Simulation summary

W3Re (Immm), +4.5% uniaxial strain along [001], other dimensions held | EAM (force field) | lowest zone-center optical phonon frequency (negative if imaginary): 99.00 cm⁻¹
delta2-MoN | PET-MAD-S 1.6 (machine-learned potential) | lowest zone-center optical phonon frequency (negative if imaginary): 155.2 cm⁻¹
WMoRu6 (P-6m2) | PBE | stiffness matrix element C33: 585.7 GPa | stiffness matrix element C44: 169.6 GPa
KScHg₂F₈ (Cm) | PBE | formation enthalpy: -2.5 eV atom⁻¹
MnIrGa₂ (P4/mmm), +0.5% [100] uniaxial strain | PBEsol | calculated bandgap energy: 0.0 eV
Zn₂CdPb (F4̄3m) | revPBE | mean carrier speed at the Fermi energy: 9.642 10⁵ m/s
Pb₃Ge₅ (Cm) | LAK (remark: doubtful: this method may have relaxed the cell to another structure than the given one) | V/N: 32 Å^3/atom
ordered Si₀.₅Ge₀.₅ (Cm) | PBEsol | minimum Si–neighbor distance d_min: 2.350 Å
t-HfO₂ | HSE06@PBE | calculated bandgap energy: 6.4 eV [lab value: HfO2 (phase not stated): band gap 5.93 eV]
TaVS₅ (Pmm2), pressurized to 3 GPa | PBE (remark: doubtful) | net magnetization: 0.1 μB per atom
cubic CsO₄Cl (F4̄3m), biaxial ε∥ = +2.4%, (001) plane | PET-MAD-S 1.6 (machine-learned potential) | V/N: 21 Å^3/atom [lab value: unstrained CsO4Cl (F-43m): volume 21.01 Å³/atom (diffraction)]
Ba₂ScNbSe₆ (Fm3̄m) | MACE-MPA-0 (machine-learned potential) (remark: without LO-TO splitting) | ω_max(Γ): 235 cm⁻¹
YGa₂InN₄ (P2/m) | PET-MAD-S 1.6 (machine-learned potential) | lowest zone-center optical phonon frequency (negative if imaginary): 92.58 cm⁻¹
K₃TaNb₂O₉ (Cm), biaxial ε∥ = +1%, (100) plane | PBEsol | V/N: 13 Å^3/atom
Ba₃ZrHf₂O₉ (P4/mmm) | PBE (remark: doubtful: it includes the strain energy of another functional's geometry) | formation enthalpy: -3.4 eV atom⁻¹
cubic PbZrO3 (Pm-3m) | PBE | CBM effective mass: 0.28 m₀